Within LDA, CaAgZn2 intermetallic in R3m, no. 160 is found to have an in-plane ρλ product of 9.153 10⁻¹⁶ Ω m² and a (ρλ)_c of 13.10 10⁻¹⁶ Ω m².

the indium gallium aluminum arsenide InGa2AlAs4 in Amm2, no. 38 (-2% strain applied along the [100] axis) was studied in HSE06, where its d_max from Ga to its first coordination shell equals 2.509 Å and its average transverse strain equals 0.468 %.

ordered Ga0.8Al0.2As in R3m, no. 160 (using the Ga4AlP5 cell parameters) was studied in HSE06, where its computed bandgap equals 1.83 eV. Measurements on Ga0.8Al0.2As (alloy, F-43m) find a band gap of 1.7 eV (film, host layers of quantum well solar cell).

the magnesium tin telluride Mg3SnTe4 in I-42m, no. 121 was studied in mBEEF (remark: doubtful: it includes the strain energy of another functional's geometry), where its enthalpy of formation equals -0.75 eV/atom.

Within HSE06, ordered In0.5Ga0.5Se in I4/mcm, no. 140 (using the InGaTe2 cell parameters) is found to have a computed bandgap of 0.81 eV.

β-hafnium molybdate was studied in PBEsol, where its volume per atom equals 12.8 A^3/atom.

KBa2AsO5 in Immm was studied in evGW@r²SCAN, where its computed bandgap equals 4.58 eV.

Within r²SCAN, AuSbSn in P4/nmm, no. 129 is found to have a DOS near EF (about ±0.2 eV) of 0.439 states/eV per atom, a direction-averaged ωp of 6.969 eV, an ωp (basal plane) of 7.739 eV, an unscreened plasma frequency along c of 5.091 eV, an orientationally averaged ρλ figure of merit of 11.47 10⁻¹⁶ Ω m² and an in-plane ρλ product of 9.809 10⁻¹⁶ Ω m².

Within vdW-DF3-opt1, copper(I) oxide (Cu2O) in Pn-3m, no. 224 (external pressure of 2 GPa) is found to have a computed lowest direct bandgap of 0.666 eV. In experiments on Cu2O (cuprite, Pn-3m) at ambient pressure, the band gap is 2.17 eV.

Within rVV10, GeSn10C in P3m1, no. 156 is found to have a DOS near EF (about ±0.4 eV) of 0.230 states/eV per atom.

Within r²SCAN, ScGaAl2N4 in P4mm (at 6 GPa) (remark: without LO-TO splitting) is found to have a highest Γ-point phonon frequency of 792 cm⁻¹.

Within r²SCAN, Cs2AgCl7 in I4/mmm is found to have a lattice constant a of 7.696 Å, a unit-cell edge length c of 10.54 Å, a D_calc of 3.308 g/cc, a nearest-neighbor distance averaged over all atoms of 2.613 Å, a shortest Cl–neighbor distance in the first coordination shell of 2.292 Å and a d_max from Cl to its first coordination shell of 2.328 Å.

TiTaB2 in Amm2 was studied in r²SCAN, where its electron-phonon resistivity at 300 K equals 12.0 uOhm cm.

K2SnSeTe in P21/m, no. 11 was studied in PBEsol, where its θD^el equals 139.9 K.

Within PET-OMat-S (machine-learned potential), NiCu4 in I4/m is found to have an enthalpy of formation of 0.00 eV/atom.

Ru2PtNi intermetallic in Cmmm, no. 65 was studied in PBEsol, where its Poisson's ratio (Hill) equals 0.282, its polycrystalline longitudinal sound velocity equals 5.926 km/s, its transverse elastic wave velocity in the polycrystal equals 3.267 km/s and its θD^el equals 459.1 K.

Within PBEsol, RbK4CuO2Se in P4/mmm, no. 123 (remark: without LO-TO splitting) is found to have a highest Γ-point phonon frequency of 633 cm⁻¹.

W3MoS4O4 in Pm, no. 6 (-1% strain applied along the [100] axis) was studied in HSE06+D3(BJ), where its computed bandgap equals 1.34 eV.

Ba2N2Cl in C2/c, no. 15 was studied in PET-OMat-S (machine-learned potential) (remark: without LO-TO splitting), where its highest Γ-point phonon frequency equals 1287 cm⁻¹.

α-tin(II) sulfide in Pnma, no. 62 (under biaxial strain of +3% in the (001) plane) was studied in HISS, where its volume per atom equals 25.8 A^3/atom. Experimentally, unstrained SnS (Pnma) has a volume of 24.19 Å³/atom (diffraction).

V5W3 intermetallic in Cmmm, no. 65 was studied in PBEsol, where its electron-phonon resistivity at 300 K equals 13.0 uOhm cm.

B2PSb in R3m, no. 160 was studied in PBEsol, where its volume per atom equals 14.7 A^3/atom.

zirconium dioxide (ZrO2) in R-3m, no. 166 was studied in rVV10, where its volume per atom equals 12.9 A^3/atom. In experiments on ZrO2 (P21/c), the volume is 11.88 Å³/atom (diffraction).

Within SOGGA, InAl6Sb3As4 in C2/m, no. 12 is found to have an enthalpy of formation of -0.08 eV/atom.